First-principles data

zircon-type O4SiZr | r²SCAN | volume: 11 Å³/atom [expt.: volume = 10.90 Å³/atom (diffraction)]
Ba2CuTeO6 (space group C2/m) | HSE | volume: 14 Å³/atom [expt.: Ba2CuTeO6 (I4/m): volume = 13.50 Å³/atom (diffraction)]
rutile NiF2 (space group P42/mnm) | LDA | volume: 10 Å³/atom [expt.: volume = 11.12 Å³/atom (diffraction)]
Lu2O3 (space group Ia-3) | vdW-DF3-opt2 | volume: 14 Å³/atom [expt.: volume = 14.04 Å³/atom (diffraction)]
Al2MgO4 spinel | LDA | volume: 9 Å³/atom [expt.: volume = 9.45 Å³/atom (diffraction)]
hexagonal Br3La | AM05 | volume: 31 Å³/atom [expt.: volume = 30.98 Å³/atom (diffraction)]
Bi3FeMo2O12 (space group C2/c) | B3LYP | volume: 14 Å³/atom
phenacite-type Ge3N4 | r²SCAN | volume: 12 Å³/atom
InNaO2 (space group R-3m) | HSE06+D3 | volume: 12 Å³/atom
C1b MnPtSn | BEEF-vdW | volume: 21 Å³/atom [expt.: volume = 20.48 Å³/atom (diffraction)]
BRe3 (space group Cmcm) | vdW-DF3-opt2 | volume: 12 Å³/atom [expt.: volume = 12.21 Å³/atom (diffraction)]
BaMnO3 (space group P63mc) | PBE0 | volume: 14 Å³/atom [expt.: BaMnO3 (P63/mmc): volume = 13.03 Å³/atom (diffraction)]
rock-salt TiN (space group Fm-3m) | GGA-PBEsol | volume: 9 Å³/atom [expt.: volume = 9.51 Å³/atom (diffraction)]
Bi2I4O13 (space group P212121) | revPBE+D3 | volume: 16 Å³/atom [expt.: volume = 15.62 Å³/atom (163 K, diffraction)]
ZnTe (space group F-43m) | r²SCAN+rVV10, at 300 K with vibrations | volume: 28 Å³/atom [expt.: volume = 28.08 Å³/atom (diffraction)]
monoclinic NiP2 | vdW-DF3-opt2 | volume: 15 Å³/atom [expt.: volume = 14.59 Å³/atom (diffraction)]
MgCu2-type Al2Ca | PET-OMATPES (a learned potential that was trained on r²SCAN), at its own relaxed structure and not DFT's | volume: 21 Å³/atom [expt.: volume = 21.49 Å³/atom (diffraction)]
L21-AlNi2Ti | GGA-PBEsol | volume: 12 Å³/atom
fluorite CdF2 (space group Fm-3m) | vdW-DF-cx | volume: 13 Å³/atom [expt.: volume = 13.03 Å³/atom (diffraction)]
Ba3ClO10P3 (space group Pca21) | LDA | volume: 16 Å³/atom [expt.: volume = 16.64 Å³/atom (293 K, diffraction)]
HgTe (space group F-43m) | PBEsol, at 300 K with vibrations, on the crystal relaxed again in that | volume: 35 Å³/atom [expt.: volume = 33.70 Å³/atom (diffraction)]
Os2Si3 (space group Pbcn) | r²SCAN-L | volume: 14 Å³/atom [expt.: volume = 13.74 Å³/atom (diffraction)]
BiS2Tl (space group R-3m) | AM05 | volume: 27 Å³/atom [expt.: volume = 26.59 Å³/atom (295 K, diffraction)]
Br2Mn (space group P-3m1) | HSEsol | volume: 28 Å³/atom
O3ScSm (space group Pnma) | RPBE | volume: 13 Å³/atom [expt.: volume = 12.70 Å³/atom (diffraction)]
A15 GaV3 (space group Pm-3n) | AM05 | volume: 13 Å³/atom
γ-CuI (space group F-43m) | optB88-vdW | volume: 28 Å³/atom [expt.: volume = 27.74 Å³/atom (diffraction)]
chalcopyrite CuGaSe2 (space group I-42d) | revPBE | volume: 23 Å³/atom [expt.: volume = 21.76 Å³/atom (293 K, diffraction)]
MnSn2 (space group I4/mcm) | revPBE+D3 | volume: 19 Å³/atom [expt.: volume = 20.13 Å³/atom (diffraction)]
A15 Nb3Pb | HSE | volume: 19 Å³/atom [expt.: volume = 18.30 Å³/atom (diffraction)]
In2Na2S6Si (space group Cc) | r²SCAN | volume: 25 Å³/atom [expt.: volume = 24.43 Å³/atom (293 K, diffraction)]
Ba2Cu4O8Y (space group Cmmm) | r²SCAN+rVV10 | volume: 13 Å³/atom [expt.: volume = 13.49 Å³/atom (295 K, diffraction)]